DFT results

HfGeO4 (Cmmm), +3% biaxial strain in the (001) plane; rMS-RPBEl; ΔE vs. the undeformed cell 17.99 meV per atom; mean in-plane normal stress in the tension-positive convention 9.149 GPa
half-Heusler PtTiGe, pressurized to 10 GPa; HSE; average volume per atom 16.5 Å³/atom
Ti3NbCN3 (P4/mmm); SevenNet-l3i5 (machine-learned potential); lowest optical phonon frequency at Γ (imaginary shown as negative) 161.1 cm⁻¹
AuGaIn2O6 (No. 2); GGA-PBEsol (remark: doubtful); hole effective mass (harmonic mean over directions) 2.215 m_0
Al3Pt (No. 221); r²SCAN; average volume per atom 14.8 Å³/atom
Ru3NiNb8 (No. 12); r²SCAN+rVV10; calculated band gap 0.00 eV
Zr2InN (P63/mmc), +2% biaxial strain in the (11-20) plane; r²SCAN; calculated band gap 0.00 eV
Co2FeAl (Fm-3m), -3.6% uniaxial strain along [001], other dimensions held; PBEsol+SOC; net spin moment 1.22 μ_B/atom [expt.: unstrained Co2FeAl (Fm-3m): saturation moment per atom 1.175 μB (polycrystal, 10 K, M-H loop)]